Calculated properties

Compound, Space group, Case, Functional, Remark, Result, observed
K6TaNbSe16, No. 5, (001) plane strained biaxially by -2%, PBE, -, lattice constant a 13.15 Å; lattice constant b 8.421 Å; lattice constant c 13.72 Å; density 3.931 g/cm³; mean distance to the nearest neighbour 2.640 Å; shortest distance from Nb to its first shell of neighbours 2.666 Å, -
chalcopyrite-type LiPN2, -, -, optB88-vdW, -, volume 9.4 Å³/atom, volume 9.31 Å³/atom (diffraction)
Sr2ZrSnO6, I4/m, +0.75% biaxial strain in the (001) plane, r2SCAN, -, volume 13.8 Å³/atom, -
niobium ditelluride (NbTe2), No. 205, -, r2SCAN, -, density of states within about 0.4 eV of the Fermi level 1.165 states/eV per atom, -
In3Al5N8, Pm, on the lattice of Ga3Al5N8, PBEsol, without LO-TO splitting, highest zone-center phonon 897 cm-1, -
SnGe2O6, No. 5, at the lattice parameters of SnSi2O6, PBEsol, -, electron effective mass 0.37 m_e, -
germanium monosulfide (GeS), -, "two-dimensional crystal, uniaxially strained in-plane by -1.2%, normal to a shortest lattice vector", PBEsol, -, ionization potential 4.58 eV, -
Nb8C3N5, No. 38, uniaxial strain ε = +2.25% along [010], PBEsol, -, longest distance from Nb to its first shell of neighbours 2.272 Å; mean transverse strain -0.362 %, -
KLiTa2O6, No. 146, (0001) plane strained biaxially by +2.4%, PBE, -, volume 13.3 Å³/atom, -
Ba4HfZrTi2O12, No. 38, (100) plane strained biaxially by +2%, PBE, -, volume 14.6 Å³/atom, -
Ag4AsF, No. 166, pressure: 2.5 GPa, PW91, -, density of states within about 0.2 eV of the Fermi level 0.177 states/eV per atom, -
LaMnO3, R-3c, spins ferromagnetic, r2SCAN, -, calculated band gap 0.00 eV, "LaMnO3 (Pnma): optical gap 1.1 eV (at an unstated temperature, by optical measurements)"